First-principles data

r2SCAN+U predicts that Li$_2$Mn$_3$F$_8$ (space group P$\bar{1}$) has a volume of 11.7 Å³ per atom.

DFT (r2SCAN) predicts that MgPdAl (space group Amm2) has a volume of 16.9 Å³ per atom.

r2SCAN+U predicts that Cr2UO6 (space group P-31m) has a volume of 11.2 Å³ per atom. In the lab, it shows a volume of 11.07 Å³/atom (diffraction).

DFT (r2SCAN) predicts that Sr$_2$CuSn$_6$ (space group Amm2) has a volume of 28.4 Å³ per atom.